crystal & symmetry & system & method & remark & result & lab value \\
\hline
C46H26Br6N8O12 & P-1 & at 3 GPa & r²SCAN+D3(BJ) & doubtful: the cell isn't fully relaxed & calculated direct gap E$_{g}$,dir 1.462 eV & - \\
tetradymite Bi$_{2}$Te$_{2}$S & - & - & HSE06+D3 & - & calculated direct gap E$_{g}$,dir 0.728 eV & band gap = 0.22 eV (polycrystal, from the Seebeck coefficient against temperature) \\
AuCoS2 & C2/c & - & PBEsol & - & average volume per atom 16.0 Å^3/atom & - \\
Mg$_{3}$SSe$_{2}$ & Immm, #71 & - & PBEsol & - & absorption edge at α = 10 μm⁻¹ 3.823 eV; optical reflectance for 589 nm light 22.49 %; refractive index at 589 nm 2.804; optical extinction coefficient at a wavelength of 589 nm 0.000; refractive index at 193 nm 2.194; optical extinction coefficient at a wavelength of 193 nm 2.076 & - \\
LaIrAg & Imma, #74 & - & PET-MAD-S 1.6 (machine-learned potential) & - & lowest optical-branch frequency at the BZ center (negative for an imaginary mode) 33.16 cm-1 & - \\
Ga$_{2}$AlN$_{2}$Sb & P6$_{3}$mc, #186 & under 1 GPa & EV93 & doubtful & N(E) within ~0.4 eV of E$_{F}$ 0.197 states/eV per atom & - \\
Ca$_{2}$Co$_{3}$As$_{4}$ & P4mm, #99 & - & PBEsol & - & ΔE$_{f}$ -0.63 eV atom⁻¹ & - \\
ordered NbS$_{0.5}$Se$_{0.5}$Te & P3m1, #156 & P3m1-type order, 4% pairs of dissimilar atoms & r²SCAN+D3(BJ) & - & calculated band-gap energy 0.00 eV & - \\